DFT results

We ran DFT-PBE on orthorhombic ZrSi2O6 [C222] (under 12 GPa pressure) (remark: doubtful) and found that its atomic volume is 14.2 Å3/atom.
We ran DFT-PBE on tetragonal In2MnSnTe4 [I-42m] and found that its net magnetization is 0.00 μB per atom.
When 10H-ZnS (biaxially strained by -0.8% in the (0001) plane) is calculated with Stillinger-Weber (force field), the atomic volume is 19.6 Å3/atom. In the lab, unstrained ZnS (10-layer polytype, P63mc) shows a volume of 19.76 Å³/atom (diffraction).
When CsCl-type CsF [Pm-3m] is calculated with DFT-PBEsol, the shear modulus (VRH average) is 11.06 GPa, the VRH Young's modulus is 29.72 GPa, the elastic constant C11 is 82.22 GPa, the elastic constant C12 is 6.45 GPa and the elastic constant C44 is 3.20 GPa. As measured, CsF (NaCl structure, Fm-3m) has a shear modulus of 9.61 GPa (polycrystal, 298 K, Voigt-Reuss-Hill average of single-crystal constants, from single-crystal elastic constants) and a Young's modulus of 25.41 GPa (polycrystal, 298 K, Voigt-Reuss-Hill average of single-crystal constants, from single-crystal elastic constants).